Simulation summary

According to MACE-MPA-0 (machine-learned potential), Mg₃Zn₂O₅ (#71) has a volume of 9.9 Å³ per atom. At the PET-MAD-S 1.6 (machine-learned potential) level, Li₂Pd₃SN₈ (#166) shows a volume of 10.5 Å³ per atom. At the MACE-MPA-0 (machine-learned potential) level, SiGe₃O₈ (#5) shows a volume of 15.9 Å³ per atom. At the PBE+D3(BJ) level, FeNbTe₃ (#11) shows a volume of 23.8 Å³ per atom. At the optB88-vdW level, RbNaS3 (Cmc21) shows a volume of 27.4 Å³ per atom. At the SevenNet-0+D3(BJ) (machine-learned potential) level, WMoSe₄ (#12) shows a volume of 20.1 Å³ per atom. At the PET-OMat-S+D3(BJ) (machine-learned potential) level, Te (C2) shows a volume of 32.7 Å³ per atom. Experimentally, Te (P3121) has a volume of 34.00 Å³/atom (diffraction). At the SevenNet-0 (machine-learned potential) level, Cs₂PdHgI₆ (#139) shows a volume of 45.3 Å³ per atom.